Compound & Space group & Method & Remark & Result & experiment \\
\hline
MgScCl4 & P3m1 & DFT-HSE06 & - & calculated least direct gap 1.45 eV & - \\
CeTm2O4 & Pnma & r2SCAN+U & 4f moments left out; the magnetic order is undecided & net moment 0.0 μB/atom & - \\
pyrochlore WO3 & - & r2SCAN+U & - & energy of formation -2.2 eV/atom & WO3 (P21/c): formation enthalpy -842.9 kJ/mol \\
SrLa3Y3HfO12 & P1 & DFT-r2SCAN & - & energy of formation -3.7 eV/atom & - \\